DFT results

Task: estimate the r²SCAN result for ZrSi2 in Cmcm.
Answer: magnetic moment 0.0 Bohr magnetons per atom

Task: estimate the r²SCAN result for the (110) surface of yttrium gallium oxide (Y3GaO6) in Cmc21, orthorhombic.
Answer: E_vac − E_VBM 5.6 eV

Q: What does derived from the RPA on the spins' coupling (on r²SCAN+U's orbitals) give for CrGe2LiO6 in C2/c, monoclinic (remark: too small to rank the orders)?
A: The RPA stabilization energy of the lowest antiferro- or ferrimagnetic order over FM is 0.0 meV per magnetic atom.

Q: What does r²SCAN give for magnesium rhodium phosphide (Mg4Rh7P6) in Im-3m, cubic?
A: The average volume per atom is 14 Å3/atom.
Measurements on Mg4Rh7P6 (Im-3m) find a volume of 14.18 Å³/atom (diffraction).

Q: What does r²SCAN give for the (101) surface of CoInSn in Pnma?
A: The workfunction is 4.2 eV.

Q: What does AFQMC on cohesion (with the RPA's size correction) give for magnesium titanium nitride (MgTiN2) in R-3m, rhombohedral?
A: The AFQMC cohesive energy is 5.50 eV atom⁻¹ and the relative correlation contribution to the cohesive energy is 50 %.

Q: What does PBEsol+DMFT at 600 K with a fixed double counting give for manganese aluminum boride (MnAlB) in C2/m, monoclinic?
A: The magnetic-ion share of the DMFT DOS at the gap edge where that share is smaller (0 if gapless or if a wide band sets the gap) is 0.00 % and the average long-lived magnetic moment of the Mn atoms from DMFT is 0.23 μ_B.

Q: What does r²SCAN give for the (011) surface of SrIr2In5 in Immm?
A: The surface energy σ is 0.8 J m⁻².

Task: estimate the HSE result for cadmium gallium aluminum sulfide (CdGaAlS4) in I-4, tetragonal.
Answer: calculated Eg 3.6 eV

Task: estimate the AFQMC on cohesion (with the RPA's size correction) result for AsO2Tl in Cc, monoclinic.
Answer: AFQMC cohesive energy 3.86 eV atom⁻¹ and relative correlation contribution to the cohesive energy 56 %

Q: What does a learned potential, Reuss's bound at 300 K, on a structure that the potential relaxed and DFT didn't give for Pt2Si in I4/mmm?
A: The bulk modulus in the Reuss approximation at 300 K computed with a machine-learned force field is 222.3 GPa.

Q: What does r²SCAN give for SrNiO3 in Pm-3m?
A: The largest atomic magnetic moment is 0.82 μ_B, the Js is 0.25 T, the absolute spin polarisation at the Fermi level is 76 % and the energy advantage of parallel spin alignment over the best alternative arrangement is 38 meV per magnetic atom.

Task: estimate the the RPA on formation and cohesion (on r²SCAN's orbitals) result for Ta2V3Si in P63/mmc.
Answer: energy of formation from the elements within the RPA -0.32 eV atom⁻¹

Q: What does r²SCAN give for trirutile O6Ta2V?
A: The calculated direct gap Eg^dir is 0.53 eV.

Task: estimate the r²SCAN result for CoO8SbSr4 in Cmmm, orthorhombic.
Answer: average volume per atom 14 Å3/atom

Q: What does HSE give for half-Heusler yttrium palladium bismuthide?
A: The calculated Eg is 0.3 eV.
In the lab, it shows a band gap of 0.1 eV (4.6 K, scanning tunnelling spectroscopy).